formula, space group, case, theory, theoretical band gap [eV], measured
rutile HfO2, P4_2/mnm, -, HSE06@PBE, 5.9, HfO2 (phase not stated): band gap 5.8 eV (approximate value)
Ge2SeTe, Pmn2_1, sheared by +3.38% between the [001] and [010] axes, HSE06@PBE, 0.8, -
Y2ScInN4, R-3m, -, PBE, 0.8, -
In6P5As, C222, +1% isotropic strain within the (001) plane, PBE+D3(BJ), 0.4, -
Ge2HfTiO6, P4/mmm, -, PW91, 1.2, -
Zn5STe4, R3m, -, PBEsol, 0.5, -
Ni4N, Pm-3m, -0.5% isotropic strain within the (110) plane, r2SCAN, 0.0, -
V6Na3N11, P4bm, +2.4% isotropic strain within the (100) plane, r2SCAN+D3(BJ), 1.0, -
Mg3Zn5O8, C2/m, at p = 1 GPa, rev-vdW-DF2, 1.4, -
SnZn2GeO6, R3, +1.5% isotropic strain within the (0001) plane, PBE, 1.4, -
LiBS2, P3m1, "uniaxially strained by +2% along [0001], zero transverse strain", GW (G0W0 from PBE), 1.9, -
2H-AgGaO2, P63/mmc, -, HSE06@PBE, 1.8, AgGaO2 (R-3m): optical gap 2.38 eV (optical onset)
Cd2CaS3, Cmmm, -, PBE+D3, 0.0, -
MgPbSeTe, R3m, -, HSE06, 0.9, -
SC16 AlAs, -, -, HSE06, 1.0, AlAs (F-43m): band gap 2.17 eV (298 K)
ZrSi5C6, P3m1, -, LDA, 0.7, -
TiSnPb2O6, P4mm, -, PBE, 2.1, -
PbNdV2O5, P4/mmm, -, PBEsol, 0.0, -
1T-HfSe2, P-3m1, [11-20] axis strained uniaxially by +1.6%, HSE06@PBE, 1.0, "unstrained HfSe2 (CdI2 type, P-3m1): band gap 1.13 eV (indirect, optical absorption)"
HfGeTi2O8, Pmm2, -, GLLB-SC, 4.3, -
AlGaInN3, P3m1, [11-20] axis strained uniaxially by +1.2%, HSE06@PBE, 1.8, -
WSeTe, P6_3mc, "uniaxially strained by +2% along [11-20], zero transverse strain", HSE06@PBE, 1.0, -
HfZrO4, Cmmm, -, WC, 3.6, -
Ta2NbZrSi4, Pmmm, at p = 9 GPa, PBEsol, 0.0, -